{"formula": "orthorhombic Cl₅FeOZn₂", "sg": "No. 38", "xc": "r²SCAN+U+rVV10", "V/N [Å³/atom]": 21.9}
{"formula": "trigonal In₃ScY₂", "sg": "No. 164", "xc": "GGA-PBE", "V/N [Å³/atom]": 25.4}
{"formula": "Li5CuN2", "sg": "P6/mmm", "xc": "r²SCAN", "V/N [Å³/atom]": 10.8}
{"formula": "rhombohedral GdLuN₂", "sg": "No. 166", "xc": "GGA-PBE", "V/N [Å³/atom]": 14.5}
{"formula": "Rb4Au3I7", "sg": "C2/m", "xc": "GGA-PBE", "V/N [Å³/atom]": 68.3}
{"formula": "monoclinic NaO₆Pr₂Ru", "sg": "No. 14", "experimental value": "volume 12.89 Å³/atom (diffraction)", "xc": "r²SCAN", "V/N [Å³/atom]": 13.1}
{"formula": "CsKPt3Se4", "sg": "Cmme", "xc": "r²SCAN+rVV10", "V/N [Å³/atom]": 26.9}
{"formula": "hexagonal GaN₅Sr₆", "sg": "No. 193", "experimental value": "volume 20.85 Å³/atom (173 K, diffraction)", "xc": "HSE06", "V/N [Å³/atom]": 20.8}
{"formula": "RbKCaBr4", "sg": "Imma", "xc": "r²SCAN", "V/N [Å³/atom]": 41.1}
{"formula": "monoclinic F₅RuSr", "sg": "No. 15", "xc": "r²SCAN", "V/N [Å³/atom]": 16.6}
{"formula": "monoclinic F₇GdZr", "sg": "No. 4", "xc": "r²SCAN", "V/N [Å³/atom]": 16.0}
{"formula": "orthorhombic AgNa₂P", "sg": "No. 63", "xc": "r²SCAN", "V/N [Å³/atom]": 21.5}
{"formula": "cubic In₃Ir₃Si₄", "sg": "No. 229", "xc": "GGA-PBE", "V/N [Å³/atom]": 17.8}
{"formula": "rock-salt LaSb", "sg": "No. 225", "experimental value": "volume 34.17 Å³/atom (diffraction)", "xc": "r²SCAN+rVV10", "V/N [Å³/atom]": 34.8}
{"formula": "trigonal C₅N₄Si₈", "sg": "No. 157", "xc": "GGA-PBE", "V/N [Å³/atom]": 10.6}
{"formula": "monoclinic H₆Ni₂Yb", "sg": "No. 12", "xc": "r²SCAN", "V/N [Å³/atom]": 7.6}
{"formula": "orthorhombic O₂PtRb₂", "sg": "No. 71", "xc": "HSE06", "V/N [Å³/atom]": 18.3}
{"formula": "cubic Nb₃Ta", "sg": "No. 225", "xc": "GGA-PBE", "V/N [Å³/atom]": 18.2}
{"formula": "UPuO4", "sg": "P4/mmm", "xc": "r²SCAN", "V/N [Å³/atom]": 13.2}
{"formula": "trigonal Li₂MgS₂", "sg": "No. 156", "xc": "r²SCAN", "V/N [Å³/atom]": 17.7}
{"formula": "hexagonal LaMnNi₃Pd", "sg": "No. 194", "xc": "r²SCAN", "V/N [Å³/atom]": 15.7}
{"formula": "tetragonal BrIPb", "sg": "No. 87", "xc": "r²SCAN+rVV10", "V/N [Å³/atom]": 44.3}
{"formula": "hexagonal I₃La", "sg": "No. 176", "xc": "GGA-PBEsol", "V/N [Å³/atom]": 38.0}
{"formula": "UW3N6", "sg": "P63/mcm", "xc": "r²SCAN", "V/N [Å³/atom]": 12.0}